Simulation summary

Within r²SCAN+rVV10 shifted to the HSE06 gap, monoclinic MnSb2S4 is found to have a static index of refraction (electronic only) of 3.07, an ε_inf of 9.42, an index of refraction at 589 nm of 3.61, a birefringence in the long-wavelength limit of 0.323, a birefringence at a wavelength of 589 nm of 0.420 and a direct absorption onset at α = 1 μm⁻¹ of 2.19 eV.

Within r²SCAN shifted to the HSE06 gap, KAgC2 (space group P4/mmm, No. 123) is found to have a static index of refraction (electronic only) of 1.85, an ε_inf of 3.42, an index of refraction at 589 nm of 1.93, a birefringence in the long-wavelength limit of 0.421, a birefringence at a wavelength of 589 nm of 0.494 and an Abbe number of 14.

Within r²SCAN+rVV10 shifted to the HSE06 gap, K2MnP2S6 (space group P21/c) is found to have a static index of refraction (electronic only) of 2.10, an ε_inf of 4.39, an index of refraction at 589 nm of 2.17, a birefringence in the long-wavelength limit of 0.206, a birefringence at a wavelength of 589 nm of 0.232 and an Abbe number of 22.

Within r²SCAN shifted to the HSE06 gap, SrSnO3 (space group C2221) is found to have a static index of refraction (electronic only) of 1.88, an ε_inf of 3.54, an index of refraction at 589 nm of 1.91, a birefringence in the long-wavelength limit of 0.033, a birefringence at a wavelength of 589 nm of 0.034 and an Abbe number of 37.

Within r²SCAN shifted to the HSE06 gap, Cs3La(N3)6 (space group P-1, No. 2) is found to have a static index of refraction (electronic only) of 1.83, an ε_inf of 3.34, an index of refraction at 589 nm of 1.87, a birefringence in the long-wavelength limit of 0.366, a birefringence at a wavelength of 589 nm of 0.402 and an Abbe number of 25.

ZnMnSn2O6 (space group R3) was studied in r²SCAN+U shifted to the HSE06 gap, where its static index of refraction (electronic only) equals 1.98, its ε_inf equals 3.92, its index of refraction at 589 nm equals 2.04, its birefringence in the long-wavelength limit equals 0.044, its birefringence at a wavelength of 589 nm equals 0.053 and its direct absorption onset at α = 1 μm⁻¹ equals 3.32 eV.

Within r²SCAN shifted to the HSE06 gap, Er2MgS4 (space group Fd-3m) (remark: 4f levels left out) is found to have a static index of refraction (electronic only) of 2.24, an ε_inf of 5.04, an index of refraction at 589 nm of 2.35, an Abbe number of 15, a direct absorption onset at α = 1 μm⁻¹ of 3.57 eV and a calculated onset energy in excess of the band gap E_g of 0.77 eV.

Within r²SCAN shifted to the HSE06 gap, TlCdF3 (space group R3c) is found to have a static index of refraction (electronic only) of 1.77, an ε_inf of 3.13, an index of refraction at 589 nm of 1.80, a birefringence in the long-wavelength limit of 0.005, a birefringence at a wavelength of 589 nm of 0.005 and an Abbe number of 32.

Pb2PdO6 (space group Pnnm, No. 58) was studied in r²SCAN shifted to the HSE06 gap, where its static index of refraction (electronic only) equals 2.57, its ε_inf equals 6.61, its index of refraction at 589 nm equals 2.84, its birefringence in the long-wavelength limit equals 0.216, its birefringence at a wavelength of 589 nm equals 0.289 and its direct absorption onset at α = 1 μm⁻¹ equals 2.45 eV.

Pb2VCl6 (space group R-3) was studied in r²SCAN+U+rVV10 shifted to the HSE06 gap, where its static index of refraction (electronic only) equals 2.04, its ε_inf equals 4.15, its index of refraction at 589 nm equals 2.11, its birefringence in the long-wavelength limit equals 0.031, its birefringence at a wavelength of 589 nm equals 0.038 and its direct absorption onset at α = 1 μm⁻¹ equals 2.93 eV.

strontium amide (Sr(NH2)2) (space group P2_1/c, No. 14) was studied in r²SCAN shifted to the HSE06 gap, where its static index of refraction (electronic only) equals 1.62, its ε_inf equals 2.63, its index of refraction at 589 nm equals 1.64, its birefringence in the long-wavelength limit equals 0.017, its birefringence at a wavelength of 589 nm equals 0.017 and its Abbe number equals 37.

Within r²SCAN shifted to the HSE06 gap, dibarium trisilicate (Ba2Si3O8) (space group P2_1/c, No. 14) is found to have a static index of refraction (electronic only) of 1.62, an ε_inf of 2.63, an index of refraction at 589 nm of 1.64, a birefringence in the long-wavelength limit of 0.023, a birefringence at a wavelength of 589 nm of 0.023 and an Abbe number of 67. As measured, it has a refractive index of 1.62 (powder, at 589 nm, least principal value, immersion).

Within r²SCAN shifted to the HSE06 gap, AgSeO4 (space group P-1, No. 2) is found to have a static index of refraction (electronic only) of 2.19, an ε_inf of 4.79, an index of refraction at 589 nm of 3.48, a birefringence in the long-wavelength limit of 0.748, a birefringence at a wavelength of 589 nm of 3.250 and a direct absorption onset at α = 1 μm⁻¹ of 2.11 eV.

Within r²SCAN+rVV10 shifted to the HSE06 gap, C10H12N2O6S2 (space group P21/c) is found to have a static index of refraction (electronic only) of 1.84, an ε_inf of 3.37, an index of refraction at 589 nm of 1.90, a birefringence in the long-wavelength limit of 0.299, a birefringence at a wavelength of 589 nm of 0.365 and an Abbe number of 16.

LiSm2MnS5 (space group Cmc2_1, No. 36) was studied in r²SCAN shifted to the HSE06 gap, where its static index of refraction (electronic only) equals 2.93, its ε_inf equals 8.57, its index of refraction at 589 nm equals 2.60, its birefringence in the long-wavelength limit equals 0.220, its birefringence at a wavelength of 589 nm equals 0.293 and its direct absorption onset at α = 1 μm⁻¹ equals 1.10 eV.

Within r²SCAN+U+rVV10 shifted to the HSE06 gap, lindbergite (MnC2O4·2H2O) is found to have a static index of refraction (electronic only) of 1.62, an ε_inf of 2.61, an index of refraction at 589 nm of 1.63, a birefringence in the long-wavelength limit of 0.261, a birefringence at a wavelength of 589 nm of 0.277 and an Abbe number of 44.

Within r²SCAN shifted to the HSE06 gap, Na3LiU3S8 (space group R-3m) is found to have a static index of refraction (electronic only) of 2.38, an ε_inf of 5.66, an index of refraction at 589 nm of 2.80, a birefringence in the long-wavelength limit of 0.449, a birefringence at a wavelength of 589 nm of 0.934 and a direct absorption onset at α = 1 μm⁻¹ of 2.36 eV.

Within r²SCAN shifted to the HSE06 gap, Hf2Ru3Sb2 (space group R3m, No. 160) is found to have a static index of refraction (electronic only) of 4.60, an ε_inf of 21.1, an index of refraction at 589 nm of 5.12, a birefringence in the long-wavelength limit of 0.058, a birefringence at a wavelength of 589 nm of 0.230 and a direct absorption onset at α = 1 μm⁻¹ of 1.21 eV.

Ag9Si2O8(NO3) (space group P1, No. 1) was studied in r²SCAN shifted to the HSE06 gap, where its static index of refraction (electronic only) equals 2.13, its ε_inf equals 4.53, its index of refraction at 589 nm equals 2.30, its birefringence in the long-wavelength limit equals 0.108, its birefringence at a wavelength of 589 nm equals 0.119 and its direct absorption onset at α = 1 μm⁻¹ equals 2.12 eV.

BaSrInNbO6 (space group F-43m, No. 216) was studied in r²SCAN shifted to the HSE06 gap, where its static index of refraction (electronic only) equals 2.04, its ε_inf equals 4.15, its index of refraction at 589 nm equals 2.08, its Abbe number equals 33, its direct absorption onset at α = 1 μm⁻¹ equals 5.30 eV and its calculated onset energy in excess of the band gap E_g equals 0.12 eV.

Within r²SCAN+rVV10 shifted to the HSE06 gap, VS2 (space group P63mc) is found to have a static index of refraction (electronic only) of 3.82, an ε_inf of 14.6, an index of refraction at 589 nm of 3.83, a birefringence in the long-wavelength limit of 0.745, a birefringence at a wavelength of 589 nm of 0.420 and a direct absorption onset at α = 1 μm⁻¹ of 0.88 eV.

Within r²SCAN+U shifted to the HSE06 gap, MnTe6O13 (space group R-3) is found to have a static index of refraction (electronic only) of 2.17, an ε_inf of 4.70, an index of refraction at 589 nm of 2.25, a birefringence in the long-wavelength limit of 0.074, a birefringence at a wavelength of 589 nm of 0.089 and an Abbe number of 20.

Within r²SCAN+rVV10 shifted to the HSE06 gap, cesium tetrabromocuprate (Cs2CuBr4) (space group P4/mmm, No. 123) is found to have a static index of refraction (electronic only) of 1.73, an ε_inf of 3.00, an index of refraction at 589 nm of 1.91, a birefringence in the long-wavelength limit of 0.198, a birefringence at a wavelength of 589 nm of 0.429 and a direct absorption onset at α = 1 μm⁻¹ of 2.32 eV.

rhombohedral cerium oxyfluoride was studied in r²SCAN+U shifted to the HSE06 gap, where its static index of refraction (electronic only) equals 1.82, its ε_inf equals 3.31, its index of refraction at 589 nm equals 1.85, its birefringence in the long-wavelength limit equals 0.029, its birefringence at a wavelength of 589 nm equals 0.034 and its Abbe number equals 35.

YAg3Co4O12 (space group Im-3, No. 204) was studied in r²SCAN+U shifted to the HSE06 gap, where its static index of refraction (electronic only) equals 2.78, its ε_inf equals 7.70, its index of refraction at 589 nm equals 3.04, its direct absorption onset at α = 1 μm⁻¹ equals 2.76 eV, its calculated onset energy in excess of the band gap E_g equals 0.16 eV and its direct absorption onset at α = 10 μm⁻¹ equals 3.06 eV.

Bi2O2S (space group P-3m1) was studied in r²SCAN shifted to the HSE06 gap, where its static index of refraction (electronic only) equals 2.99, its ε_inf equals 8.93, its index of refraction at 589 nm equals 3.31, its birefringence in the long-wavelength limit equals 0.044, its birefringence at a wavelength of 589 nm equals 0.031 and its direct absorption onset at α = 1 μm⁻¹ equals 2.83 eV.

Within r²SCAN shifted to the HSE06 gap, lead orthosilicate (Pb2SiO4) (space group P-1, No. 2) is found to have a static index of refraction (electronic only) of 2.09, an ε_inf of 4.36, an index of refraction at 589 nm of 2.16, a birefringence in the long-wavelength limit of 0.036, a birefringence at a wavelength of 589 nm of 0.039 and an Abbe number of 21. Measurements on Pb2SiO4 (amorphous) find a refractive index of 2.096 (at 589 nm).

Na4GeSe4·14H2O (space group C2) was studied in r²SCAN+rVV10 shifted to the HSE06 gap, where its static index of refraction (electronic only) equals 1.76, its ε_inf equals 3.10, its index of refraction at 589 nm equals 1.81, its birefringence in the long-wavelength limit equals 0.017, its birefringence at a wavelength of 589 nm equals 0.018 and its Abbe number equals 20.

Rb2NaUTe4 (space group P2/m, No. 10) was studied in r²SCAN+rVV10 shifted to the HSE06 gap, where its static index of refraction (electronic only) equals 2.63, its ε_inf equals 6.94, its index of refraction at 589 nm equals 2.48, its birefringence in the long-wavelength limit equals 0.426, its birefringence at a wavelength of 589 nm equals 0.596 and its direct absorption onset at α = 1 μm⁻¹ equals 1.06 eV.

KTa(AsO4)2 (space group C2/m) was studied in r²SCAN shifted to the HSE06 gap, where its static index of refraction (electronic only) equals 1.74, its ε_inf equals 3.02, its index of refraction at 589 nm equals 1.77, its birefringence in the long-wavelength limit equals 0.040, its birefringence at a wavelength of 589 nm equals 0.040 and its Abbe number equals 36.

Within r²SCAN shifted to the HSE06 gap, BaCrOsO6 (space group P312, No. 149) is found to have a static index of refraction (electronic only) of 2.96, an ε_inf of 8.75, a birefringence in the long-wavelength limit of 1.028, a birefringence at a wavelength of 589 nm of 1.738, a direct absorption onset at α = 1 μm⁻¹ of 1.31 eV and a calculated onset energy in excess of the band gap E_g of 0.29 eV.

Within r²SCAN shifted to the HSE06 gap, TiSb(PO4)3 (space group R3c) is found to have a static index of refraction (electronic only) of 1.71, an ε_inf of 2.92, an index of refraction at 589 nm of 1.74, a birefringence in the long-wavelength limit of 0.012, a birefringence at a wavelength of 589 nm of 0.014 and an Abbe number of 29.